Computed values

Crystal & Symmetry & Case & Method & Remark & Result & expt. \\
\hline
VMoMn4 & F-43m & Fe substituting for Mn, 1 in 16 & PBEsol & - & mean density of states in a window of roughly ±0.4 eV centred on E$_{F}$ 1.405 states/eV per atom & - \\
Lu$_{5}$Sc$_{3}$C$_{6}$ & P1, no. 1 & - & PET-OMat-S (machine-learned potential) & - & bulk modulus K 92 GPa & - \\
Ca$_{2}$W$_{2}$N$_{5}$ & C2/m, no. 12 & - & PET-OMat-S (machine-learned potential) & - & atomic volume 14.9 Å^3/atom & - \\
AgF$_{2}$H(11$\bar{2}$0) surface & R$\bar{3}$m, no. 166 & 3.7 Å thick film & r2SCAN & - & ionization potential (IP) 6.60 eV & - \\
B11 TiAu & P4/nmm & - & HISS & - & mean density of states in a window of roughly ±0.2 eV centred on E$_{F}$ 0.369 states/eV per atom; mean Fermi speed 5.726 10⁵ m/s & - \\
Hf$_{4}$C$_{2}$AsS(11$\bar{2}$0) surface & P$\bar{6}$m2, no. 187 & 8.4 Å thick film & PBEsol & - & mean density of states in a window of roughly ±0.2 eV centred on E$_{F}$ 0.439 states/eV per atom & - \\
Zn$_{3}$Ga$_{2}$Ge$_{3}$N$_{8}$ & Cmm2, no. 35 & $\mathrm{Bi_{Ge}}$ (site 2 of 2), sublattice concentration 1/6 & r2SCAN & - & energy of substitution 4.13 eV & - \\
CuGaCl$_{2}$I$_{2}$ & P1, no. 1 & neutral $\mathrm{V_{I}}$ (site 2 of 2), relative to the pure elements, supercell of 36 atoms & HSE06 & doubtful: it includes the strain energy of another functional's geometry & defect formation energy 2.17 eV & - \\
PdFe3CuNi2 & P1 & - & HSE06 & - & net magnetic moment μ 1.61 μB per atom & - \\
TlPdF$_{3}$ & Pm$\bar{3}$m, no. 221 & neutral $\mathrm{V_{F}}$, 40-atom host supercell & HISS & doubtful: the cells may be in different spin or electronic states, so their differences needn't come from the stated change & mean density of states in a window of roughly ±0.4 eV centred on E$_{F}$ 0.050 states/eV per atom & - \\
Pd$_{8}$Au$_{3}$ & C2/m, no. 12 & - & r2SCAN+rVV10+SOC & - & mean density of states in a window of roughly ±0.4 eV centred on E$_{F}$ 1.336 states/eV per atom & - \\
MgTl$_{2}$CoF$_{6}$ & Fm$\bar{3}$m, no. 225 & $\mathrm{Pb_{Tl}}$, sublattice concentration 1/6 & r2SCAN & - & spin polarisation in the vicinity of the Fermi level -99.91 %; total spin moment m$_{s}$ of the cell 8 μ_B; max. atomic spin moment m$_{s}$ 2.467 μ_B & - \\
LiLuSeS & P1, no. 1 & - & HSE06 & - & average nearest-neighbor distance around Se (CN = 6) 2.787 Å & - \\
Zr7TiN8 & P4/mmm & - & r2SCAN+SOC & - & mean density of states in a window of roughly ±0.4 eV centred on E$_{F}$ 0.337 states/eV per atom & - \\
EuAl$_{2}$Ge$_{2}$ & P$\bar{3}$m1, no. 164 & - & HSE06 & - & net magnetic moment μ 1.40 μB per atom & saturation moment per atom = 1.4 μB (trigonal CaAl2Si2-type, single crystal, 2 K, isothermal magnetization) \\
ZrTiB4 & P6/mmm & (11-20) surface, 4.6 Å film & r2SCAN & - & WF 4.21 eV & - \\